Calculated properties

Within GGA-PBEsol, In3AlO6 (space group Cm) is found to have a formation energy of -1.83 eV per atom.
Within GGA-PBEsol, As3N5 (space group Imm2) is found to have an electron effective mass of 0.23 electron masses.
In experiments on Re3B (Cmcm), a = 2.89, b = 9.313, c = 7.258 Å (diffraction, on the paper's own axes) and the density is 19.4 g/cm³. Within r²SCAN, Re3B (space group Cmcm) is found to have a lattice constant a of 2.898 Å, a lattice constant b of 9.353 Å, a lattice constant c of 7.289 Å, a density of 19.15 g/cm³, a mean distance to the nearest neighbour of 2.228 Å and a shortest distance from Re to its first shell of neighbours of 2.213 Å.
Within GLLB-SC, Ge3Hf3N8 (space group P-6) is found to have a calculated band gap of 3.25 eV.